We ran HSE06 on NaMoGeP3 (#156) and found that its calculated band-gap energy is 0.59 eV.

When Ni3ScF15 (#155) is calculated with r2SCAN, the V/N is 15.2 Å3/atom.

We ran r2SCAN on the (107) surface of MnFe2Al2 (I4mm) and found that its surface energy is 1.90 J m⁻².

We ran r2SCAN on Sr2RhSe3F (#123) and found that its volumetric mass density is 4.74 g/cm³, its energy above the convex hull of competing phases is 351 meV/atom, its cohesive energy is 4.26 eV/atom and its DOS at the Fermi level is 0.31 per eV per atom.

We ran r2SCAN+rVV10 on Ni2MoSe5 (#13) and found that its formation energy is -0.47 eV/atom.

When GdIn3O6 (#54) is calculated with r2SCAN, the maximum atomic magnetic moment μ_max is 6.84 Bohr magnetons, the saturation magnetization is 0.00 T and the lowest energy among non-FM spin configurations, referenced to FM is -2 meV per magnetic atom.

We ran r2SCAN on CrGa4Ge (#5) and found that its volumetric mass density is 6.05 g/cm³, its energy above the convex hull of competing phases is 50 meV/atom, its cohesive energy is 3.16 eV/atom and its DOS at the Fermi level is 0.13 per eV per atom.

When NaZnBi (#186) is calculated with r2SCAN+rVV10, the bulk elastic modulus is 41 GPa.

We ran r2SCAN+rVV10 on Cu2Hg2SnSe5 (#123) and found that its V/N is 23.1 Å3/atom.

When ZrMnAu2 (Fm-3m) is calculated with r2SCAN, the V/N is 18.4 Å3/atom.

We ran r2SCAN on PdTi2O6 (P42/mnm) (no spin) and found that its calculated smallest direct gap is 0.67 eV.

When B3O3N (#194) is calculated with r2SCAN, the volumetric mass density is 2.34 g/cm³, the energy above the convex hull of competing phases is 82 meV/atom and the cohesive energy is 6.68 eV/atom.

We ran r2SCAN on AlSi3C3N (P3m1) and found that its V/N is 10.4 Å3/atom.

We ran r2SCAN+rVV10 on ZnRh2SiS6 (P21/c) and found that its volumetric mass density is 4.50 g/cm³, its energy above the convex hull of competing phases is 78 meV/atom and its cohesive energy is 4.33 eV/atom.

When the (0001) surface of BaCl2 (P63/mmc) is calculated with r2SCAN+rVV10 (remark: perhaps lowered by a distortion), the surface energy is 0.36 J m⁻².

We ran r2SCAN+DMFT at 600 K, paramagnetic on perovskite strontium ferrate(IV) (double counting: following, bands: r2scan, kelvin: 600) and found that its DMFT bandgap Eg in the PM phase is 0.0 eV, its long-time local moment from DMFT is 2.70 Bohr magnetons and its equal-time local moment from DMFT is 2.98 Bohr magnetons. In the lab, SrFeO3 (Pm-3m) shows a band gap of 0.0 eV (film, ellipsometry).